Calculated properties

PET-OMAD-S (machine-learned potential) gives a neutral Cd vacancy (site 1 of 4) in Cd4HgSe8Zn3 [Cm, monoclinic] (32-atom supercell, elemental reference states) a formation energy of 2.9 eV.

r²SCAN+D3(BJ)-ATM+SOC gives the (100) surface of BaAu2GaAl [I-4m2] (8.9 Å film) an average DOS within approximately ±0.2 eV of the Fermi level of 0.651 states/eV per atom.

MS0 predicts that a neutral O interstitial defect in ordered GaP0.375As0.625 [R3m, rhombohedral] (48-atom supercell, elemental reference states) (remark: doubtful: it includes the strain energy of another functional's geometry) has a formation energy of -1.7 eV.

PBEsol predicts that a (0 0 1)-oriented CoRh surface [P2/m, monoclinic] (12.6 Å thick) has an average DOS within approximately ±0.2 eV of the Fermi level of 1.553 states/eV per atom, a spin polarization near the Fermi level of -21.09 % and a maximum local spin moment of 1.809 Bohr magnetons.

PET-OMat-S (machine-learned potential) gives Mo4TaW [Cmmm, orthorhombic] a K0 of 250 GPa.

PBEsol predicts that Rb2RuCl4Br2 [I4/mmm] has a V/N of 28 Å³ per atom.

LDA gives the (0001) surface of Co [P6/mmm] (8.0 Å film) (remark: doubtful: it includes the strain energy of another functional's geometry) a surface energy γ of 2.9 J/m^2. As measured, Co (phase not stated) has a mean surface energy of 1.95 J/m² (at melting point).

rVV10 gives a neutral Br-on-I antisite in AcBr2I [Cmcm, orthorhombic] (24-atom supercell, elemental reference states) a formation energy of -0.4 eV.

PBEsol gives a neutral Np vacancy in Np3Se4 [I-43d, cubic] (supercell of 28 atoms) an average DOS within approximately ±0.4 eV of the Fermi level of 2.425 states/eV per atom, a spin polarization near the Fermi level of 98.62 %, a net spin magnetisation per cell of 45 Bohr magnetons and a maximum local spin moment of 3.684 Bohr magnetons.

EV93 predicts that stishovite (O2Si) [P4_2/mnm, tetragonal] has a theoretical largest gap near EF of 5.777 eV and a theoretical HOMO-LUMO energy gap ΔEHL of 5.777 eV. Measurements on it find an optical gap of 8.75 eV (single crystal, 290 K, optical absorption threshold).

TM gives Te-site I in BiPd2Te3 [P-3m1, trigonal] (substitution level 1/18) an average DOS within approximately ±0.4 eV of the Fermi level of 0.504 states/eV per atom.

r²SCAN+D3(BJ) gives In-site Sn (site 1 of 4) in ordered InSe0.75S0.25 [R3m, rhombohedral] (substitution level 1/16) an a-axis lattice constant of 3.999 Å, a cell length c of 50.23 Å, an average distance from the impurity site to the 4 nearest atoms of 2.761 Å and a relative variation of the volume per atom of 0.875 %.

r2SCAN predicts that a neutral C interstitial in LaPdIn4Ga2 [P4/mmm] (32-atom cell) has a largest atomic shift in the host crystal of 0.284 Å.

PBEsol gives the (110) surface of Ru2RhNi2Al5 [P4mm] (6.3 Å film) a surface energy γ of 2.1 J/m^2.

rVV10 gives S-site P (site 2 of 3) in S3SeSnTa [P3m1, trigonal] (substitution level 1/12) (remark: doubtful) a substitution energy of 1.8 eV.

r2SCAN predicts that Au2GaLa2 [P4/mbm, tetragonal] has an a-axis lattice constant of 8.043 Å and a cell length c of 3.992 Å.

LDA gives a (0 0 1)-oriented GeSe3Sr surface [C2/m, monoclinic] (18.8 Å thick) an EA of 4.0 eV.

PBEsol gives AlGaSSe2 [Cc, monoclinic] a vt (polycrystal) of 2.316 km/s and a ΘD (elastic) of 266.4 K.

TM gives Nb-site Mn in lithium niobite (LiNbO2) (substitution level 1/8) a net spin magnetisation per cell of 2 Bohr magnetons and a maximum local spin moment of 3.229 Bohr magnetons.

M11 gives Te substituting for Se (site 7 of 7) in Hf3ZrSSe7 [P3m1] (1 in 21) a theoretical largest gap near EF of 5.751 eV and a theoretical HOMO-LUMO energy gap ΔEHL of 5.751 eV.

CHGNet 0.3.0 (machine-learned potential) gives a (0 0 1)-oriented Ba2MoO4 surface [I4/mmm, tetragonal] (13.5 Å thick) a surface energy γ of 0.2 J/m^2.

r2SCAN gives CNNaS [Pnma, orthorhombic] a formation energy of -0.5 eV atom⁻¹. As measured, it has a formation enthalpy of -176 kJ/mol (rhombic, 298 K).

MGGAC gives Nb2PtTa3 [Cmmm, orthorhombic] a theoretical Eg of 0.0 eV.

optPBE-vdW gives HfSe5TeTiZr [Cm, monoclinic] an average DOS within approximately ±0.4 eV of the Fermi level of 0.305 states/eV per atom.

WC gives a (1 0 0)-oriented AgAu3In5 surface [I-4m2, tetragonal] (9.2 Å thick) an average DOS within approximately ±0.2 eV of the Fermi level of 0.412 states/eV per atom.

rev-vdW-DF2 predicts that a neutral Ca vacancy in Ca2Ni4P3Zn [P-4m2, tetragonal] (supercell of 30 atoms) has an average DOS within approximately ±0.4 eV of the Fermi level of 0.539 states/eV per atom.

BEEF-vdW predicts that Si-site Bi in wadsleyite-type O4SiZn2 (substitution level 1/4) has a net spin magnetisation per cell of 0.905 Bohr magnetons and a maximum local spin moment of 0.206 Bohr magnetons.

PET-OMat-S (machine-learned potential) gives the (0 0 1) surface of ferberite (FeO4W) [P2/c, monoclinic] (7.4 Å thick) a surface energy γ of 1.0 J/m^2.

mBEEF gives Ge substituting for Ga in Hf5Ga [Cmmm] (1 in 6) (remark: doubtful: it includes the strain energy of another functional's geometry) a substitution energy of -0.1 eV.

r²SCAN+SOC predicts that a (1 0 1)-oriented Al5Ir4Nb surface [P4/mmm, tetragonal] (8.7 Å thick) (remark: doubtful: it includes the strain energy of another functional's geometry) has a surface energy γ of 2.7 J/m^2.

WC predicts that Ti-site Hf in PdTiZr [I4mm, tetragonal] (substitution level 1/9) (remark: doubtful: it includes the strain energy of another functional's geometry) has a substitution energy of -0.1 eV.

HSE06 gives the (001) surface of Ca3Ir2Zn3 [Cmcm] (14.8 Å film) an average DOS within approximately ±0.2 eV of the Fermi level of 0.198 states/eV per atom.